DFT results

Nb1 O8 Ti3 [P2/m, monoclinic], +4.5% shear deformation between [010] and [001]
functional: PBE
remark: doubtful
electronic DOS in a window of about ±0.4 eV centered on the Fermi energy: 0.341 states/eV per atom

As4 S4 Se1 Te1 [Imm2, orthorhombic]
functional: PET-MAD-S 1.6+D3(BJ) (machine-learned potential)
average volume per atom: 28 Å3/atom

cubic perovskite YAlO3
functional: SevenNet-0+D3(BJ) (machine-learned potential)
heat of formation: -3.3 eV atom⁻¹
experiment: YAlO3 (perovskite, Pnma): formation enthalpy = -1813.4 kJ/mol, or -3.7589 eV/atom (298 K)

Cu1 Fe1 La4 O8 [Cmmm, orthorhombic], -1.6% biaxial strain parallel to (010)
functional: PBEsol
electronic DOS in a window of about ±0.4 eV centered on the Fermi energy: 0.125 states/eV per atom
spin polarization around the Fermi energy: -26.98 %
max. atomic spin moment m_s: 2.650 μB
E_strain: 7.674 meV atom⁻¹
average in-plane stress (tensile positive): -5.341 GPa

Be3 Ti1 [R-3m, rhombohedral], +1.6% uniaxial strain parallel to [11-20]
functional: r2SCAN
electronic DOS in a window of about ±0.4 eV centered on the Fermi energy: 0.334 states/eV per atom
spin polarization around the Fermi energy: 0.12 %
max. atomic spin moment m_s: 0.753 μB

C1 Cu4 O6 Si1 [C2, monoclinic], at 4 gigapascals
functional: PBE
average volume per atom: 14 Å3/atom

Pt2CuAl [P4/mmm], +3.6% uniaxial strain along [001], other dimensions held
functional: PBEsol
lowest optical-branch frequency at the BZ center (negative for an imaginary mode): 83.92 1/cm

SrCaNb2O6 [P4/mmm]
functional: LAK
remark: doubtful: it includes the strain energy of another functional's geometry
heat of formation: -3.1 eV atom⁻¹

NbMnGe [P-62m]
functional: LAK
electronic DOS in a window of about ±0.2 eV centered on the Fermi energy: 0.489 states/eV per atom
spin polarization around the Fermi energy: 14.46 %
max. atomic spin moment m_s: 3.339 μB

Fe3 O5 [Amm2, orthorhombic]
functional: PBE
remark: doubtful
electronic DOS in a window of about ±0.4 eV centered on the Fermi energy: 0.728 states/eV per atom

O6 Ti1 Zr2 [Immm, orthorhombic]
functional: SevenNet-l3i5 (machine-learned potential)
average volume per atom: 11 Å3/atom

Ge1 Li8 O6 [P63cm, hexagonal], +4.5% uniaxial strain parallel to [1-100]
functional: LDA
unit-cell parameter a: 5.554 angstrom
lattice constant c: 10.39 angstrom
mass density: 2.758 g/cm³
mean nearest-neighbour distance: 1.850 angstrom
shortest center-to-vertex distance in the O coordination polyhedron: 1.748 angstrom
maximum distance from O to its first-shell neighbors: 2.262 angstrom
experiment: unstrained Ge1 Li8 O6 (P63cm): a = 5.501, c = 10.722 Å (diffraction)

Y3AlO6 [Cm], at 4 GPa
functional: PBE
average volume per atom: 14 Å3/atom

CaAl2HfO6 [P4/mmm]
functional: HSE06@PBE
computed E_gap: 4.0 eV

Ir1 Pd1 Pt2 Si4 [Pm, monoclinic], -1.5% uniaxial strain parallel to [001]
functional: PBE
unit-cell parameter a: 5.570 angstrom
length of lattice vector b: 3.613 angstrom
lattice constant c: 5.947 angstrom
mass density: 11.12 g/cm³
mean nearest-neighbour distance: 2.423 angstrom
shortest center-to-vertex distance in the Ir coordination polyhedron: 2.413 angstrom

GeBiSbTe4 [C2/m], -1% biaxial strain in the (001) plane
functional: PBE
remark: doubtful: the average over energy may be far from the value at the Fermi level itself, and can even change the other way
electronic DOS in a window of about ±0.4 eV centered on the Fermi energy: 0.438 states/eV per atom

rock-salt AgF [Fm-3m, cubic], -0.5% biaxial strain parallel to (110)
functional: r2SCAN
remark: doubtful
electronic DOS in a window of about ±0.2 eV centered on the Fermi energy: 0.093 states/eV per atom

S2 W1, atomically thin sheet, +1% equibiaxial in-plane strain
functional: PBE
E_vac − E_CBM: 4.1 eV

C5 Si4 Sn1 [P3m1, trigonal]
functional: PBE
average volume per atom: 12 Å3/atom

Ge2 S3 Sc2 Se2 [P3m1, trigonal], +0.5% biaxial strain parallel to (0001)
functional: PBEsol
remark: doubtful: it includes the strain energy of another functional's geometry
E_strain: 4.177 meV atom⁻¹

Ge1 Sb2 Se1 Te3, atomically thin sheet, +1% uniaxial strain along the shortest lattice vector
functional: PBE0@PBE
computed E_g (direct): 1.776 eV

Br2 Te1 [P42/mnm, tetragonal]
functional: r²SCAN+D4
average volume per atom: 43 Å3/atom

HfTa2C3 [P-3m1], -1% uniaxial strain along [1-100]
functional: SevenNet-0 (machine-learned potential)
E_strain: 1.064 meV atom⁻¹
tension-positive uniaxial stress: -2.915 GPa

wurtzite HgTe, cell parameters taken from CdTe
functional: PBE
bulk modulus B_0: 37 GPa
experiment: unstrained HgTe (F-43m): bulk modulus = 42.3 GPa

I2 N2 Ti1 Zr1 [Pmm2, orthorhombic], -1.6% uniaxial strain parallel to [100]
functional: PBE+D3(BJ)
unit-cell parameter a: 3.567 angstrom
length of lattice vector b: 4.027 angstrom
lattice constant c: 9.159 angstrom
mass density: 5.311 g/cm³
mean nearest-neighbour distance: 2.329 angstrom
shortest center-to-vertex distance in the I coordination polyhedron: 2.814 angstrom

ZnO [P63/mmc]
functional: LDA
computed E_g (direct): 0.759 eV
experiment: ZnO (adamantine, P63mc): band gap = 3.3 eV (300 K)

Cu3 In1 O2 [R-3m, rhombohedral], biaxially strained by +1.6% in the (0001) plane, cell otherwise fixed
functional: PET-OMAD-S (machine-learned potential)
E_strain: 2.393 meV atom⁻¹
average in-plane stress (tensile positive): 1.558 GPa

O8 Ti1 V3 [Immm, orthorhombic]
functional: PBE
magnetization M: 0.2 Bohr magnetons per atom

CuPt-ordered InAlP2 [R3m]
functional: PW91
harmonic average of the effective mass of holes over crystal directions: 0.257 m_0

Cd1 Mg1 Te4 Zn2 [P3m1, trigonal]
functional: WC
electron effective mass: 0.09 m_0

Cl2 Cu3 P2 Ta1 [Fmm2, orthorhombic], at 3 gigapascals
functional: PET-OMAD-S (machine-learned potential)
average volume per atom: 18 Å3/atom

Al3 As1 P2 [Pmm2, orthorhombic]
functional: PBEsol
remark: doubtful: it includes the strain energy of another functional's geometry
E − E(Pmn21 ordering): 0.594 meV atom⁻¹